LiAlS2 (I41/amd) by hybrid DFT (HSE06) => calculated band gap 2.71 eV
Ag3PSe4 (I-4) by hybrid DFT (HSE06) => calculated band gap 1.37 eV
spinel Lu2CdSe4, start: HSE06 by GW (G0W0@HSE06) => calculated band gap 2.20 eV
LuHTe (Pnma) by hybrid DFT (HSE06) => calculated band gap 1.02 eV
B1 LiF by an optimally tuned hybrid => calculated band gap 15.39 eV; vs experiment: band gap 13.7 eV (single crystal, direct)
Rb2WBr6Cl (I41/amd) by hybrid DFT (HSE06) => calculated band gap 1.14 eV
O3-NaTiS2 (R-3m) by r2SCAN+rVV10 => calculated band gap 0.00 eV
Cs2PbSnI6 (Fm-3m) by HSEsol => calculated band gap 1.06 eV; vs experiment: CsPb0.5Sn0.5I3 (alloy, Pnma): band gap 1.34 eV (film, optical absorption)
LiLaCu2O5 (P-1) by hybrid DFT (HSE06) => calculated band gap 1.70 eV
MgZn2N2 (P-3m1) by DD-RSH-CAM with spin-orbit coupling => calculated band gap 1.68 eV
RbMg3Co2Tl6 (P6/mmm) by DFT (r2SCAN) => calculated band gap 0.00 eV
IrSiS (P21/c) by DFT (r2SCAN) => calculated band gap 0.11 eV
CuS2 (C2) by r2SCAN+rVV10 => calculated band gap 0.52 eV; vs experiment: CuS2 (pyrite, Pa-3): band gap 0 eV (a metal, no gap)
SrAlGeH (P3m1) by hybrid DFT (HSE06) => calculated band gap 1.22 eV
Ba3VO3(BO3) (P-1) by r2SCAN+U => calculated band gap 1.35 eV
wurtzite MgSe (P63mc) by hybrid DFT (HSE06) => calculated band gap 3.64 eV; vs experiment: MgSe (zincblende, F-43m): band gap 4.0 eV
I2O5 (P21) by r2SCAN+D4 => calculated band gap 3.33 eV
K2MnTe2 (Ibam) by hybrid DFT (HSE06) => calculated band gap 3.30 eV
SrInCrO4 (Pnma) by DFT (r2SCAN) => calculated band gap 2.31 eV
Na2Pd3Se4 (Fmmm) by hybrid DFT (HSE06) => calculated band gap 1.03 eV
CsAg2I3 (Cmcm) by hybrid DFT (HSE06) => calculated band gap 3.31 eV
LiAgBaF6 (I-4) by r2SCAN+rVV10 => calculated band gap 0.70 eV
Cs2KZrOF5 (I4mm) by hybrid DFT (HSE06) => calculated band gap 6.70 eV
IrTeBr (F-43m) by r2SCAN+rVV10 => calculated band gap 0.96 eV